Computed values

crystal  symmetry  system  theory  remark  result  measured
K4ZnP2  R-3m  +3% biaxial strain in the (0001) plane  DFT (PBEsol)  -  lattice parameter along the a axis 5.745 Å; cell parameter along the c axis 25.66 Å; density 1.927 g/cc; mean NN distance 2.824 Å; shortest Zn–neighbor distance in the first coordination shell 2.196 Å; maximum first-shell Zn–neighbour separation r<sub>max</sub> 2.196 Å  unstrained K4ZnP2 (R-3m): a = 5.664 Å (single crystal, single-crystal X-ray diffraction)
NaBiTi2O6  P4mm  +1.5% biaxial strain in the (001) plane, other dimensions held  DFT (LDA)  doubtful  calculated bandgap 2.19 eV  unstrained Bi0.5Na0.5TiO3 (rhombohedral perovskite, R3c): band gap 3.3 eV
O<sub>6</sub>Pb<sub>2</sub>SnTi  P4mm, No. 99  under biaxial strain of -1% in the (001) plane  DFT (r2SCAN)  -  calculated bandgap 2.71 eV  -
MgTe<sub>4</sub>Y<sub>2</sub>  P-6m2, No. 187  -  DFT (LDA)  -  calculated lowest direct bandgap 0.929 eV  -
NbZrC2  P4/nmm  -  SevenNet-l3i5 (machine-learned potential)  -  elastic modulus C<sub>44</sub> 125.7 GPa; VRH Poisson's ratio 0.240; polycrystalline longitudinal sound velocity 8.057 km s⁻¹; aggregate shear-wave velocity V<sub>S</sub> 4.714 km s⁻¹; θ<sub>D</sub>^el 673.6 K  -
CsCu<sub>3</sub>S<sub>2</sub>  P-3m1, No. 164  -  DFT (PBE)  doubtful  cell parameter along the c axis 6.754 Å; shortest Cs–neighbor distance in the first coordination shell 3.638 Å; maximum first-shell Cs–neighbour separation r<sub>max</sub> 3.638 Å  -
Se<sub>2</sub>Zr  -  2D sheet  DFT (PBEsol)  -  mean NN distance 2.676 Å; thickness t measured between outermost atomic centres 3.161 Å; lattice parameter along the a axis 3.741 Å; average distance from the Se site to its 3 nearest neighbors 2.676 Å  -
GeSSe  -  2D sheet  DFT (PBE)  doubtful  ionization potential (IP) 6.01 eV  -
C<sub>5</sub>NbTa<sub>3</sub>Ti  Imm2, No. 44  -  PET-OMAD-S (machine-learned potential)  -  volume 10.8 Å³/atom  -
beta-N<sub>4</sub>Sn<sub>3</sub>  -  -  SevenNet-0 (machine-learned potential)  -  bulk modulus B 103 GPa  N4Sn3 (Fd-3m): bulk modulus 158 GPa (powder, high-pressure X-ray diffraction in argon)
Si2N2O  Cmc21  -1.2% uniaxial strain along [010]  DFT (PBE)  -  calculated bandgap 4.94 eV  -
Al<sub>12</sub>MoTaTi<sub>2</sub>  P4/mmm, No. 123  -  DFT (LDA)  -  electronic density of states near the Fermi level (within about 0.4 eV) 0.356 states/eV per atom  -
La2BiAlO6  P4/mmm  -  MACE-MPA-0 (machine-learned potential)  -  wavenumber of the lowest-lying optical phonon at the Brillouin zone centre (negative if imaginary) -247.2 cm⁻¹  -
CdS  P6<sub>3</sub>mc, No. 186  -  PBE0@PBE  -  calculated bandgap 2.83 eV  CdS (wurtzite, zincblende): band gap 2.42 eV (300 K, direct)
CoPdSi<sub>4</sub>  R-3m, No. 166  -1% strain applied along the [0001] axis  AM05  -  volume 14.0 Å³/atom  -
CrO  P42/mmc  +0.8% biaxial strain in the (001) plane  DFT (PBEsol)  -  volume 10.9 Å³/atom  -